{"formula": "Mn3Fe3Sn2N2", "sg": "P-4m2", "case": "+1.6% biaxial strain in the (100) plane", "xc": "PET-OMat-S (machine-learned potential)", "average volume per atom [Å³ per atom]": 12}
{"formula": "FeCa2SbO6", "sg": "#11", "case": "+1.5% (100) biaxial strain", "xc": "MACE-MPA-0 (machine-learned potential)", "remark": "not the ground state", "average volume per atom [Å³ per atom]": 12}
{"formula": "yttrium orthotantalate (YTaO4)", "sg": "#4", "case": "-0.5% (010) biaxial strain", "xc": "DFT (PBE)", "average volume per atom [Å³ per atom]": 12, "measured": "unstrained YTaO4 (P2/c): volume = 12.25 Å³/atom (diffraction)"}
{"formula": "InPS4", "sg": "I-4", "case": "+0.75% biaxial strain in the (100) plane", "xc": "DFT (r2SCAN)", "average volume per atom [Å³ per atom]": 25, "measured": "unstrained InPS4 (I-4): volume = 23.87 Å³/atom (diffraction)"}
{"formula": "Mo2RuIrO8", "sg": "Cmmm", "xc": "DFT (PBE)", "average volume per atom [Å³ per atom]": 11}
{"formula": "ZrTaS3Te", "sg": "#156", "case": "under 0.5 GPa", "xc": "r²SCAN+D3(BJ)", "average volume per atom [Å³ per atom]": 23}
{"formula": "ordered Ru2Hf0.5Ti0.5Si2", "sg": "#123", "xc": "PET-OMat-S (machine-learned potential)", "average volume per atom [Å³ per atom]": 15}
{"formula": "SrCaCd4Sb4", "sg": "P-3m1", "case": "-0.5% biaxial strain in the (0001) plane", "xc": "MACE-MPA-0 (machine-learned potential)", "average volume per atom [Å³ per atom]": 30}
{"formula": "SnZrPb2O6", "sg": "#123", "xc": "SevenNet-0 (machine-learned potential)", "average volume per atom [Å³ per atom]": 14}
{"formula": "cadmoselite (cadmium(II) selenide)", "xc": "DFT (r2SCAN)", "average volume per atom [Å³ per atom]": 29, "measured": "volume = 28.05 Å³/atom (diffraction)"}
{"formula": "ZnHgCdS3", "sg": "#156", "case": "-1.2% (0001) biaxial strain", "xc": "DFT (PBEsol)", "average volume per atom [Å³ per atom]": 23}
{"formula": "In3Al2As2Sb3", "sg": "R3m", "xc": "DFT (PBE)", "average volume per atom [Å³ per atom]": 31}
{"formula": "rutile SnO2", "sg": "P42/mnm", "xc": "RPBE", "average volume per atom [Å³ per atom]": 13, "measured": "volume = 11.91 Å³/atom (diffraction)"}
{"formula": "ordered Na0.5Li0.5NbO3", "sg": "#146", "xc": "MACE-MPA-0+D3(BJ) (machine-learned potential)", "average volume per atom [Å³ per atom]": 12}
{"formula": "In2CTe", "sg": "R-3m", "case": "at 0.5 GPa", "xc": "PET-OMAD-S (machine-learned potential)", "average volume per atom [Å³ per atom]": 20}
{"formula": "Hf3GeO8", "sg": "#115", "xc": "DFT (PBEsol)", "average volume per atom [Å³ per atom]": 11}
{"formula": "Pb2LaNbO6", "sg": "P4/mmm", "xc": "WC", "average volume per atom [Å³ per atom]": 16}
{"formula": "Al2Ga4P3Sb3", "sg": "#115", "case": "under uniaxial strain of -1.2% in the [110] direction", "xc": "SevenNet-0 (machine-learned potential)", "average volume per atom [Å³ per atom]": 25}
{"formula": "strontium hafnium oxide (SrHfO3)", "sg": "#160", "case": "under 20 GPa", "xc": "RPBE", "average volume per atom [Å³ per atom]": 13}
{"formula": "Ga2NiPt", "sg": "#123", "case": "+2.4% (001) biaxial strain", "xc": "MACE-MPA-0 (machine-learned potential)", "average volume per atom [Å³ per atom]": 14}
{"formula": "Ni6PtCoSi8", "sg": "#6", "case": "under 5 GPa", "xc": "PET-OMat-S (machine-learned potential)", "average volume per atom [Å³ per atom]": 12}
{"formula": "Fe2IrPd", "sg": "P4/mmm", "case": "+0.8% biaxial strain in the (001) plane", "xc": "DFT (PBE)", "average volume per atom [Å³ per atom]": 14}
{"formula": "gallium monoarsenide (GaAs)", "case": "+1.5% (001) biaxial strain", "xc": "DFT (r2SCAN)", "average volume per atom [Å³ per atom]": 23, "measured": "unstrained GaAs (F-43m): volume = 22.59 Å³/atom (diffraction)"}
{"formula": "ZrHf3O8", "sg": "Pmmm", "xc": "DFT (PBEsol)", "average volume per atom [Å³ per atom]": 13}